Computed values

| Compound | Symmetry | System | Theory | Result | experimental value |
|---|---|---|---|---|---|
| orthorhombic Au1 Mn3 Zn2 | Cmmm | +1.6% axial strain in the [001] direction | DFT (PBEsol) | longest center-to-vertex distance in the Au coordination polyhedron 2.727 Å; average Poisson strain -0.793 % | - |
| cubic perovskite strontium stannate | - | - | GW (G0W0@PBE) | computed energy gap 3.19 eV | SrSnO3 (Pnma): optical gap = 4.1 eV (roughly, an indirect gap, at an unstated temperature) |